DFT results

(010)-oriented Cd<sub>4</sub>S<sub>3</sub>Se surface [C2/m], 5.8 Å film | PBEsol | work function: 4.99 eV
Si<sub>3</sub>Ge<sub>2</sub>C [Cmc2<sub>1</sub>] | HSE06 | energy of mixing from SiC and SiGe in the P63mc structure: 174.0 meV/atom
L12-ordered CoPt<sub>3</sub>, point defect Mn<sub>Co</sub>, 1 in 8 | HSE06 | density of states within about 0.4 eV of the Fermi level: 0.553 states/eV per atom | spin polarisation near the Fermi level: -2.66 % | net spin moment of the cell: 27.01 μB | largest spin moment on one atom: 4.318 μB
TaNi<sub>3</sub> [Fmmm] | MACE-MPA-0 (machine-learned potential) | volume: 12.5 Å³/atom [observed: TaNi3 (Pmmn): volume = 12.34 Å³/atom (diffraction)]
(11-20)-oriented InBiO<sub>2</sub> surface [R-3m], 8.4 Å film | LDA | work function: 4.19 eV
(110)-oriented Ti<sub>3</sub>Cu<sub>2</sub> surface [I4/mmm], 8.7 Å film | HSE06 | work function: 4.36 eV
LaIr<sub>2</sub>Al<sub>3</sub> [Cmcm] | r2SCAN+D3(BJ)-ATM | formation energy: -0.92 eV/atom
Pt<sub>2</sub>Ni<sub>2</sub>Cu<sub>2</sub>Al<sub>9</sub> [P-3m1], point defect Zn<sub>Al</sub> (next to 6 Ni), 1 in 27 | r2SCAN | substitution energy: 0.80 eV
K3ScV2O8 [P-3m1], neutral O vacancy (2-fold site), 42-atom cell | TASK | net spin moment of the cell: 2 μB | largest spin moment on one atom: 1.667 μB
HfCrAl<sub>4</sub> [Pmma], point defect Sc<sub>Hf</sub>, 12.5% Sc | PBEsol+DMFT | largest lasting moment of a d shell in the paramagnet: 1.386 μB | largest instantaneous moment of a d shell: 2.338 μB
(11-20)-oriented CdAlAsSe surface [R3m], 6.2 Å film | PBEsol | surface energy: 0.56 J/m2
(001)-oriented CaAg<sub>4</sub>P<sub>2</sub> surface [P4<sub>2</sub>/mnm], 8.2 Å film | PBEsol | surface energy: 0.86 J/m2
Ag<sub>14</sub>GaGe [Amm2], neutral point defect N<sub>i</sub>, 32-atom cell, from the pure elements | r2SCAN+SOC (remark: doubtful: it includes the strain energy of another functional's geometry) | formation energy: 1.85 eV
YZr<sub>3</sub>N<sub>4</sub> [Cmmm], neutral point defect V<sub>Zr</sub> (site 1 of 2), 32-atom cell | LDA | density of states within about 0.4 eV of the Fermi level: 0.232 states/eV per atom
Y2PtZn3 [Pmm2], Cd substituting for Zn (next to 2 Pt and 1 Zn), 1 in 24 | vdW-DF3-opt1 | density of states within about 0.4 eV of the Fermi level: 0.647 states/eV per atom
Pd2NiAu [P4/mmm], Li substituting for Au, 1 in 8 | PBEsol | substitution energy: -0.92 eV
IrRhNiAl3 [P3m1] | rev-vdW-DF2 | density of states within about 0.4 eV of the Fermi level: 0.499 states/eV per atom
Cu2Ga2Te3S [C2] | WC | computed band gap: 0.35 eV
Cu<sub>12</sub>InGaSn<sub>2</sub> [P-6m2] | PBEsol | volume: 13.4 Å³/atom
VGeO<sub>4</sub> [I-4], neutral vanadium interstitial, 30-atom cell | PBEsol | density of states within about 0.4 eV of the Fermi level: 0.352 states/eV per atom | spin polarisation near the Fermi level: 96.13 % | net spin moment of the cell: 10 μB | largest spin moment on one atom: 2.170 μB
(111)-oriented CmO<sub>2</sub> surface [Fm-3m], 9.3 Å film | HSE06 (remark: doubtful) | work function: 6.10 eV
(110)-oriented CaP<sub>3</sub> surface [C2/m], 10.6 Å film | HSE12s (remark: doubtful: it includes the strain energy of another functional's geometry) | surface energy: 0.98 J/m2
Hf3N [R-3c] | r2SCAN | formation energy: -1.03 eV/atom
Hf2V3Co [R-3m], neutral B interstitial, 24-atom cell, from the pure elements | PET-OMat-S (machine-learned potential) | formation energy: 0.38 eV